r²SCAN gives Mn2As (dimanganese arsenide) in R-3m, #166 a formation energy of -0.27 eV atom⁻¹.
HSE06+D3 predicts that Li2Cd2S3 in R-3m, #166 has a mean atomic volume of 17.1 Å³/atom.
r²SCAN gives Hf3IrSi3 in C2/m, #12 a formation energy of -0.94 eV atom⁻¹.
r²SCAN gives the (10-11) surface of Al15WO24 in R32, #155 a surface energy σ of 2.23 J m⁻².
r²SCAN predicts that Y2MnRh5B2 in P4/mbm, #127 has a density ρ of 8.91 g/cm³, an energy above the convex hull of competing phases of -14 meV/atom, a cohesive energy per atom of 5.88 eV atom⁻¹ and a density of states at the Fermi level of 0.38 per eV per atom.
r2SCAN+rVV10 gives a neutral Ba vacancy in Ba6Bi3O2 in I4/mmm (Ba-rich) an E_form of 4.01 eV.
r2SCAN+U+rVV10 predicts that Ca4HfO6 in R-3c, #167 (non-spin-polarized) has a density ρ of 4.88 g/cm³.
r2SCAN+rVV10 predicts that Mg4Zn4P12ON24 in P-43m, #215 has a formation energy of -0.84 eV atom⁻¹.
Experiment gives SiC (phase not stated) a formation enthalpy of -65.3 kJ/mol (298 K, marked uncertain). HSE06+D3 predicts that 9R-silicon carbide has a formation energy of -0.35 eV atom⁻¹.
r²SCAN gives YHf2Zr10C8O8 in C2/m, #12 a Young's modulus of 237 GPa.
In experiments on Ta2O5 (phase not stated), the density is 8.2 g/cm³ (given as specific gravity). In experiments on Ta2O5 (rhombic), the cohesive energy is 7.1745 eV per atom (0 K). r²SCAN gives Ta2O5 in P2/m a density ρ of 7.90 g/cm³, an energy above the convex hull of competing phases of 32 meV/atom and a cohesive energy per atom of 7.36 eV atom⁻¹.
r2SCAN+U+rVV10 predicts that CaMg5Ni2O8 in I4/mmm, #139 has a formation energy of -2.58 eV atom⁻¹.
r²SCAN predicts that Cu2AuBeZn in I4mm has a density ρ of 10.68 g/cm³ and a density of states at the Fermi level of 0.253 per eV per atom.
r2SCAN+U gives BaSr11Fe8O24 in Cm, #8 a formation energy of -2.54 eV atom⁻¹.
r²SCAN gives Hf2NbSi2 in P4/mbm, #127 a net magnetic moment μ of 0.00 μB/atom.
r²SCAN gives Sr5Ru8O24(O2)2 in P-1, #2 a mean atomic volume of 14.1 Å³/atom.
r²SCAN predicts that the point defect H(i) in Zr2Ni2Sn in P4/mbm, #127 has a single-atom hydrogen binding energy in the host of 0.46 eV, a volume change on inserting one H atom of 2.5 Å^3 and a change in total magnetic moment of the cell on adding one H atom of 0.00 μ_B.
In experiments on Bi2Te2S (R-3m), the band gap is 0.22 eV (polycrystal, from the Seebeck coefficient against temperature). rev-vdW-DF2 predicts that Bi2Te2S in P-3m1, #164 has a calculated band gap of 0.36 eV.
r2SCAN+rVV10 predicts that MgZn8P2Se6 in Imm2, #44 has a density ρ of 4.93 g/cm³, an energy above the convex hull of competing phases of 48 meV/atom and a cohesive energy per atom of 2.96 eV atom⁻¹.
HSE predicts that NaLiAl3SbTe4 in P1, #1 (remark: with a line 89% as strong at 281 cm⁻¹) has a HSE06 frequency of the strongest IR mode of 309 cm^-1.
r²SCAN gives Zr2ON2 in Ibca, #73 a density ρ of 5.77 g/cm³, an energy above the convex hull of competing phases of 11 meV/atom and a cohesive energy per atom of 7.14 eV atom⁻¹.
As measured, NiS (R3m) has a formation enthalpy of -82 kJ/mol (millerite, 298.15 K). r²SCAN gives millerite (nickel(II) sulfide) a formation energy of -0.46 eV atom⁻¹.
r²SCAN gives CdSc2Ga4TiO12 in P-1, #2 an electronic part of the relative permittivity (εel) of 4.09, a lowest optical phonon frequency ω_opt(Γ) of 61 cm^-1 and a maximum phonon frequency ω_max at Γ (with NAC) of 818 cm^-1.
When MnTi2O4 (spinel, Fd-3m) is measured, the density is 4.37 g/cm³ (pycnometry). r²SCAN predicts that MnTi2O4 in Pnnm, #58 has a density ρ of 4.56 g/cm³, an energy above the convex hull of competing phases of 32 meV/atom and a cohesive energy per atom of 6.25 eV atom⁻¹.